DFT results

crystal	space group	system	theory	remark	result	measured
monoclinic Zr₂GeSiO₈	C2/m	-	r2SCAN	-	calculated direct gap E_g,dir 1.865 eV	-
orthorhombic SnIr₂Mn₂Si	Pmn2₁	-	PBE	-	calculated energy band gap 0.0 eV	-
orthorhombic Ge₂Si	Imm2	at 8 GPa	r2SCAN	-	harmonic average of the effective mass of holes over crystal directions 0.154 mₑ	-
orthorhombic GaCuPCl	I2₁2₁2₁	-	PBE	-	mean atomic volume 22 A^3/atom	-
orthorhombic SnNa₂O₃	Cmcm	-	PBEsol	-	G_VRH 26.93 GPa; Young's modulus (Voigt–Reuss–Hill average) 70.34 GPa; Poisson's ratio (Voigt–Reuss–Hill average) 0.306; speed of sound (longitudinal, polycrystalline) 4.927 km/s; polycrystalline shear wave velocity 2.606 km/s	-
LuYAl2O6	P4/mmm	at 4.5 GPa	PBEsol	-	lattice parameter along the a axis 3.650 Å; unit-cell parameter c 7.299 Å; calculated density 7.066 g/cm³; mean NN distance 1.974 Å; shortest bond length from O to its first coordination sphere 1.819 Å; distance from O to its farthest first-shell neighbor 1.831 Å	-
monoclinic Cu₇InO₄	P2/m	-	PBEsol	doubtful	ΔE_f -0.4 eV atom⁻¹	-
rhombohedral Ga₃CaSr₂Si₃H₃	R3	-	PBEsol	doubtful: the gap is so narrow that the bands may be inverted	electron effective mass m* 0.28 mₑ	-
monoclinic Y₂GeSnO₇	Cm	-	PBE	-	Debye characteristic temperature from elastic data 382.7 K	-
tetragonal SnPbTe₂	P4/mmm	+1.6% uniaxial strain along [001]	r2SCAN	-	ΔE vs. the undeformed cell 2.866 meV/atom; longitudinal stress in uniaxial tension (+) or compression (−) 1.699 GPa	-
hexagonal Ru₃LaSi₂	P6/mmm	started as P63/m	SevenNet-0 (machine-learned potential)	-	ΔE_f -0.7 eV atom⁻¹	-
orthorhombic In₆P₅As	C222	+1.2% biaxial strain in the (001) plane	r2SCAN	-	mean atomic volume 26 A^3/atom	-
tetragonal HfZrCa₂O₆	P4mm	-	SCAN	doubtful	harmonic average of the effective mass of holes over crystal directions 1.636 mₑ	-
orthorhombic AlB₅As₆	Amm2	-	GFN1-xTB (tight binding)	-	mean atomic volume 17 A^3/atom	-
rhombohedral GeInSbTe₄	R3m	-	rev-vdW-DF2	doubtful	density of states within about 0.2 eV of the Fermi energy 0.636 states/eV per atom	-
PbZrO3	P4mm	-	r2SCAN	-	mean atomic volume 15 A^3/atom	PbZrO3 (Pbam): volume = 14.25 Å³/atom (300 K, diffraction)
orthorhombic Cr₄La₂Sr₂O₁₁	Cmmm	-	PBE+U	-	lattice parameter along the a axis 7.951 Å; b lattice parameter 15.60 Å; unit-cell parameter c 3.930 Å	-
rhombohedral SnSi₆C₇	R3m	-0.75% uniaxial strain along [0001]	PBEsol	-	mean atomic volume 11 A^3/atom	-
CoNiC2	Amm2	-	MACE-MPA-0 (machine-learned potential)	without LO-TO splitting	highest phonon wavenumber at q = 0 (without LO–TO splitting) 971 cm^-1	-
orthorhombic PbGeSiN₄	I2₁2₁2₁	-	PET-OMAD-S (machine-learned potential)	-	G_VRH 60.91 GPa; Young's modulus (Voigt–Reuss–Hill average) 160.2 GPa; Poisson's ratio (Voigt–Reuss–Hill average) 0.316; speed of sound (longitudinal, polycrystalline) 5.704 km/s; polycrystalline shear wave velocity 2.961 km/s; Debye characteristic temperature from elastic data 425.9 K	-
orthorhombic InB₂P₃	Cmcm	-	rev-vdW-DF2	-	ΔE_f 0.3 eV atom⁻¹	-
Ba2SrTi3O9	P-3m1	-3% uniaxial strain along [11-20]	MACE-MPA-0 (machine-learned potential)	-	mean atomic volume 13 A^3/atom	-
hexagonal CuTiAs	P6₃/mmc	-	PBEsol	-	ΔE_f -0.4 eV atom⁻¹	-
orthorhombic VW₂N₃	Pmn2₁	-	PET-OMat-S (machine-learned potential)	-	mean atomic volume 10 A^3/atom	-
ZrVN2	P-6m2	-	PBE	-	min. optical phonon freq. at Γ (imag. as negative) 202.0 cm^-1	-
trigonal ordered MoSe₀.₂₅Te₁.₇₅	P3m1	+1% biaxial strain in the (0001) plane	LDA	doubtful: the gap is so narrow that the bands may be inverted	harmonic average of the effective mass of holes over crystal directions 1.095 mₑ	-
HgZn2SeTe2	I-4m2	-	PW91	doubtful: the gap is so narrow that the bands may be crossed or inverted	calculated energy band gap 0.0 eV	-
tetragonal ordered Mg₁.₅Cd₁.₅As₂	P4̄2m	-	PET-OMat-S (machine-learned potential)	-	ΔE_f -0.2 eV atom⁻¹	-
CuCl2	P4/mmm	-	r2SCAN+D4	doubtful	density of states within about 0.2 eV of the Fermi energy 0.478 states/eV per atom	-
cubic RuHfSn₂O₆	Fm3̄m	-	PBEsol	-	ΔE_f -1.7 eV atom⁻¹	-
tetragonal SnMnSr₂O₆	P4/mmm	-	PBEsol	not the ground state	magnetization M 0.3 μ_B/atom	-
orthorhombic TaBiBa₂O₆	Pmm2	+1.5% biaxial strain in the (001) plane	PBE	-	distance from Bi to its farthest first-shell neighbor 2.473 Å; out-of-plane strain normal to (001) -2.440 %	-